DFT results

[DFT (PBE)] CrGeTe3, two-dimensional structure: electron affinity = 4.59 eV
[MACE-MPA-0 (machine-learned potential)] ordered Ta0.5Nb0.5C in Imm2, no. 44: energy relative to the ordered P-6m2 structure = -5.052 meV atom⁻¹
[PET-OMat-S (machine-learned potential)] KLaCr2O6 in P4/mmm, no. 123 (remark: without LO-TO splitting): highest phonon wavenumber at q = 0 (without LO–TO splitting) = 512 1/cm
[DFT (PBEsol)] Ge3Si2C3 in Pm, no. 6: shortest C nearest-neighbour distance = 1.548 Å, longest center-to-vertex distance in the C coordination polyhedron = 2.039 Å
[BLYP] InCl3, two-dimensional structure: wavenumber of the lowest-lying optical phonon at the Brillouin zone centre (negative if imaginary) = 58.90 1/cm
[r2SCAN meta-GGA] K2Co2O3F2 in Cm, no. 8: largest local magnetic moment (spin contribution) = 2.820 μ_B
[DFT-LDA] FeTe2 in P63/mmc, no. 194: density of states N(E) averaged over approximately E_F ± 0.2 eV = 0.760 states/eV per atom, degree of spin polarisation around E_F = -23.64 %, largest local magnetic moment (spin contribution) = 1.797 μ_B
[DFT (PBE)] Al3P2As in P3m1: cell volume per atom = 21.7 Å^3/atom
[PET-OMat-S (machine-learned potential)] MoWSb2 in P-3m1: cell volume per atom = 21.7 Å^3/atom
[PET-OMat-S (machine-learned potential)] TaTiN2 in Imm2, no. 44 (remark: without LO-TO splitting): highest phonon wavenumber at q = 0 (without LO–TO splitting) = 595 1/cm
[r2SCAN meta-GGA] Hf4Tl3 in P6/mmm, no. 191: density of states N(E) averaged over approximately E_F ± 0.2 eV = 0.255 states/eV per atom
[r2SCAN meta-GGA] Sn5Te4 in I4/mmm: cell volume per atom = 35.0 Å^3/atom
[revPBE] Ag: cell volume per atom = 18.4 Å^3/atom; vs experimental value: volume = 17.05 Å³/atom (293 K, diffraction)
[HSE06@PBE] vacancy-ordered double perovskite Rb2SnBr6, biaxially strained by +1% in the (110) plane, cell otherwise fixed: calculated energy gap = 2.35 eV
[DFT (PBE)] W4FeNiB4 in C2/m, no. 12: density of states N(E) averaged over approximately E_F ± 0.2 eV = 0.384 states/eV per atom
[PBE+U] MgAg2CoF7 in Ima2, no. 46: magnetic moment per atom = 0.00 μB/atom
[PBE+D3(BJ)] CdAsTe3 in C2/m, no. 12, (001) biaxial strain, ε = -1%: lattice parameter a = 6.941 Å, lattice parameter b = 12.07 Å, lattice parameter c = 7.575 Å, D_calc = 6.255 g/cc, mean nearest-neighbour distance = 2.647 Å, shortest As nearest-neighbour distance = 2.538 Å
[DFT-LDA] NiAs-type CoSb in P63/mmc, no. 194: cell volume per atom = 15.9 Å^3/atom; vs experimental value: volume = 16.79 Å³/atom (diffraction)
[DFT (PBEsol)] NaCu3O2 in R-3m, no. 166: compression modulus = 75 GPa
[PET-OMat-S+D3(BJ) (machine-learned potential)] Ba2LaRuO6 in R-3, no. 148, under an applied pressure of 5 GPa: cell volume per atom = 15.2 Å^3/atom; vs experimental value: Ba2LaRuO6 (P-1) at ambient pressure: volume = 15.59 Å³/atom (diffraction)
[DFT (PBEsol)] L10 PdPt in P4/mmm: wavenumber of the lowest-lying optical phonon at the Brillouin zone centre (negative if imaginary) = 150.8 1/cm
[DFT-LDA] WReS2Se2 in P-6m2, no. 187: density of states N(E) averaged over approximately E_F ± 0.2 eV = 0.498 states/eV per atom
[MACE-MPA-0 (machine-learned potential)] Sn4ZnSe5 in I4/mmm, no. 139: elastic stiffness coefficient c11 = 58.16 GPa, elastic stiffness coefficient c12 = 32.43 GPa, elastic stiffness coefficient c13 = 5.59 GPa, elastic stiffness coefficient c33 = 28.27 GPa, elastic stiffness coefficient c44 = -2.15 GPa
[r2SCAN meta-GGA] WFeB in Fmmm, no. 69 (remark: doubtful: it includes the strain energy of another functional's geometry): E_form = -0.11 eV/atom